DFT results

Nb2CrMn (Fm-3m, No. 225) (+1% uniaxial deformation along [001]) was studied in HSE (remark: without LO-TO splitting), where its top optical phonon equals 279 cm⁻¹.
TiAs2S6 (R3, No. 146) (ε_biax = +0.75% in the (0001) plane) was studied in r2SCAN+D3(BJ), where its energy relative to the unstrained cell equals 0.710 meV/atom and its mean in-plane stress, positive in tension equals 0.633 GPa.
Mg2CdZn3Te6 (P3m1) was studied in r2SCAN+rVV10, where its calculated band gap equals 0.0 eV.
PbO2 (I41/amd, No. 141) was studied in r²SCAN, where its volume equals 16 Å³ per atom. Measurements on PbO2 (P42/mnm) find a volume of 13.87 Å³/atom (diffraction).
Within LDA, B2 NiAl (Pm-3m, No. 221) ([110], [001] shear strain component = +3%) is found to have a lowest optical phonon at the zone centre (negative if imaginary) of 290.4 cm⁻¹.
Within GGA-PBEsol, K2Mg2SbBi (P4mm, No. 99) is found to have a shear modulus (Hill average) of 14.28 GPa, a Young's modulus (Hill average) of 35.47 GPa, an elastic constant C11 of 53.21 GPa, an elastic constant C12 of 7.29 GPa and an elastic constant C13 of 13.15 GPa.
B2Al2NAsP2 (C2, No. 5) was studied in r²SCAN, where its mean electron mass equals 0.29 electron masses.
LiAgGa2S4 (I-42m, No. 121) was studied in r²SCAN, where its lowest optical phonon at the zone centre (negative if imaginary) equals 60.37 cm⁻¹, its mean electronic relative permittivity equals 5.333 and its long-wavelength refractive index (mean over directions) equals 2.309.
Within TASK, KLiHgTe2 (I-4m2, No. 119) is found to have a mean electron mass of 0.19 electron masses.
BaSb2B2O7 (R32) was studied in HSE, where its calculated band gap equals 3.4 eV.
SnGeSi4 (P3m1, No. 156) (at p = 8 GPa) was studied in PBE0, where its calculated smallest direct gap equals 1.826 eV.
MgPt2 (P-62m, No. 189) was studied in PET-OMAD-S (machine-learned potential), where its energy of formation equals -0.5 eV per atom.
GeS2 (P42/nmc, No. 137) ([100], [001] shear strain component = +3.6%) was studied in r2SCAN+rVV10, where its energy relative to the unstrained cell equals 1.146 meV/atom and its shear stress equals 0.439 GPa.
BaBi (P-6m2, No. 187) was studied in PET-OMAD-S (machine-learned potential), where its volume equals 44 Å³ per atom.
Na2PbHgCl6 (R3, No. 146) (-1.5% uniaxial deformation along [1-100]) was studied in r²SCAN, where its lowest optical phonon at the zone centre (negative if imaginary) equals 50.87 cm⁻¹, its mean electronic relative permittivity equals 3.518 and its long-wavelength refractive index (mean over directions) equals 1.876.
Within r²SCAN, Y3ScCu4Si4 (C2/m, No. 12) is found to have a mean distance from Y to its 12 nearest neighbours of 3.025 Å and a mean distance from Sc to its 12 nearest neighbours of 2.950 Å.
Si5C (P-6m2, No. 187) was studied in HSEsol, where its density of states within about 0.4 eV of the Fermi level equals 0.074 states/eV per atom.
RhAl3 (Pmmn) was studied in WC, where its density of states within about 0.2 eV of the Fermi level equals 0.117 states/eV per atom.
Within LDA, CdZn4S5 (R3m, No. 160) (remark: doubtful: it includes the strain energy of another functional's geometry) is found to have an energy of formation of -0.8 eV per atom.
cubic inverse perovskite Ca3GeO (+1.5% uniaxial deformation along [001]) was studied in PET-OMat-S (machine-learned potential), where its lowest optical phonon at the zone centre (negative if imaginary) equals 96.74 cm⁻¹.
Mg3HfZr2Ni6 (Immm, No. 71) was studied in mBEEF, where its energy of formation equals -0.4 eV per atom.
SnGe3S8 (C2/m, No. 12) was studied in HSE06+D3(BJ), where its calculated band gap equals 1.4 eV.
Co2HfGa (P4/mmm) (+3% biaxial strain in the (001) plane) was studied in r²SCAN, where its calculated band gap equals 0.0 eV.
Pd2Au2Sn (I4/mmm, No. 139) was studied in r²SCAN, where its density of states within about 0.2 eV of the Fermi level equals 0.340 states/eV per atom, its Drude plasma energy (mean over directions) equals 6.362 eV, its Drude plasma energy (in the basal plane) equals 6.927 eV, its Drude plasma energy (along c) equals 5.044 eV, its resistivity times mean free path, ρλ (mean over directions) equals 11.16 10⁻¹⁶ Ω m² and its resistivity times mean free path, ρλ (in the basal plane) equals 9.465 10⁻¹⁶ Ω m².
stannite Cu2MnSnSe4 (I-42m, No. 121) was studied in CHGNet 0.3.0 (machine-learned potential), where its volume equals 24 Å³ per atom.
Within HSE, CaMn3O6 (R3, No. 146) is found to have a calculated band gap of 2.6 eV.
Within HISS+SOC, Pt3Cd (Pm-3m) (on the lattice of Pt3In) (remark: without LO-TO splitting) is found to have a top optical phonon of 194 cm⁻¹.
Within M06-SX, ZrPt2S3Se3 (P3m1, No. 156) is found to have a calculated smallest direct gap of 1.695 eV.
Within HSE, RuNi3Si8 (Pm-3m, No. 221) (ε_biax = +2.4% in the (001) plane) is found to have a calculated band gap of 0.0 eV.
PtCu2Al (F-43m) was studied in HSE12s, where its elastic constant C44 equals 88.42 GPa and its Poisson's ratio (Hill average) equals 0.411.
Within vdW-DF3-opt2, CaSnS2 (P4/nmm, No. 129) (starting structure Pmn2_1) is found to have a volume of 24 Å³ per atom.
Ba2Ca2SiGeS8 (Pm, No. 6) was studied in evGW0@r2SCAN, where its calculated smallest direct gap equals 4.606 eV.